Calculated properties

ordered SrSe0.8Te0.2 (100) surface (space group No. 87), 14.9 Å thick film | PBEsol+D3(BJ) | electron affinity: 2.0 eV
ordered In0.875Ga0.125Se0.5S0.5 (space group No. 1), Br on the Se site (site 1 of 4), 1 out of 8 | HSE06+D3(BJ) | calculated gap between filled and empty levels: 0.000 eV
CsCl-type ScPt (110) surface, 11.5 Å thick film | r2SCAN+SOC | calculated band gap: 0.0 eV; vs observed: bulk ScPt (CsCl type, Pm-3m): band gap = 0 eV (a metal, no gap)
intermetallic Sr4Zn (101) surface (space group No. 87), 11.2 Å thick film | BEEF-vdW | work function: 2.6 eV
ordered SnSe0.25Te0.75 (space group No. 13), neutral Te vacancy defect (site 3 of 3), 32-atom supercell, referenced to the pure elements | DFT-r2SCAN (remark: doubtful) | defect formation energy: 1.4 eV
PbFCl-type EuOCl (space group P4/nmm), N substituting for O, 1 in 8 | DFT-PBEsol | lattice constant a: 3.914 Å | lattice constant c: 6.731 Å | mean distance from the doped site to its 4 nearest neighbours: 2.299 Å | change in volume per atom: 0.193 %
Nb2WSe2Te4 (space group No. 156) | r2SCAN+rVV10 | lattice constant a: 3.529 Å | lattice constant c: 21.43 Å
intermetallic Pd4CuSn (space group No. 12) | DFT-PBEsol | volume: 15 Å³/atom
cotunnite HfO2 (010) surface (space group No. 62), 4.9 Å thick film | SevenNet-0 (machine-learned potential) | surface energy: 0.7 J/m2
Ba2ZnO2Cl2 (space group No. 12), neutral Zn vacancy defect, 28-atom supercell, referenced to the pure elements | DFT-r2SCAN | defect formation energy: 5.3 eV
copper aluminum oxide (CuAl2O4) (space group No. 141), Sn on the Cu site, 1 out of 4 | rev-vdW-DF2 (remark: doubtful: it includes the strain energy of another functional's geometry) | substitution energy: -2.2 eV
gamma-Ni2SiO4 | DFT-r2SCAN | lattice constant a: 8.041 Å; vs observed: a = 8.044 Å (single crystal, 296 K, single-crystal X-ray diffraction at 23 C)
Pb5Cd2Se2Te5 (space group Cm), Br substituting for Te (site 2 of 5), 1 in 15 | DFT-PBEsol | substitution energy: -0.5 eV
ZrNiAl (space group P-62m) | DFT-PBEsol | volume: 16 Å³/atom
magnesium silver gallium sulfide (Mg2AgGaS4) (space group No. 121), (100) surface plane, 5.7 Å thick film | DFT-r2SCAN | ionization energy: 6.4 eV
In3GaTe3Se (space group Cm) | DFT-r2SCAN | lattice constant a: 6.874 Å | lattice constant b: 12.08 Å | lattice constant c: 6.943 Å | β of the conventional cell: 119.5 °
rubidium lithium indium chloride (RbLi2InCl6) (space group No. 148), (11-20) surface plane, 6.4 Å thick film | DFT-r2SCAN | electron affinity: 3.6 eV
zirconium vanadium carbide (ZrV3C4) (space group No. 166), (11-20) surface plane, 6.0 Å thick film | r2SCAN+SOC | work function: 3.8 eV
intermetallic Ru3RhAl4 (110) surface (space group No. 123), 10.5 Å thick film | DFT-r2SCAN | mean distance to the nearest neighbour: 2.555 Å | distance between the film's outermost nuclei: 8.413 Å | shortest distance between two atoms: 2.522 Å
SrPdAl3 (space group I4mm), (100) surface, 10.8 Å film | MACE-MPA-0 (machine-learned potential) | surface energy: 1.0 J/m2
intermetallic Ca3PtZn8 (space group No. 166), In on the Zn site (6-fold site), 1 out of 32 | DFT-HSE06 | substitution energy: 0.1 eV
manganese platinum germanide (Mn2PtGe) (space group No. 123), In on the Ge site, 1 out of 8 | DFT-PBEsol | density of states within about 0.4 eV of the Fermi level: 0.708 states/eV per atom | spin polarisation near the Fermi level: -14.71 % | net spin moment of the cell: 41.42 μB | largest spin moment on one atom: 2.735 μB
intermetallic MnCoPtZn (space group No. 216), neutral Mn-on-Pt antisite, 32-site supercell | r2SCAN+rVV10 | density of states within about 0.4 eV of the Fermi level: 0.586 states/eV per atom | spin polarisation near the Fermi level: -33.94 % | net spin moment of the cell: 45.15 μB | largest spin moment on one atom: 3.851 μB
SrSeO3 (space group No. 62), Zr on the Se site, 1 out of 8 | WC (remark: doubtful: it includes the strain energy of another functional's geometry) | substitution energy: -6.3 eV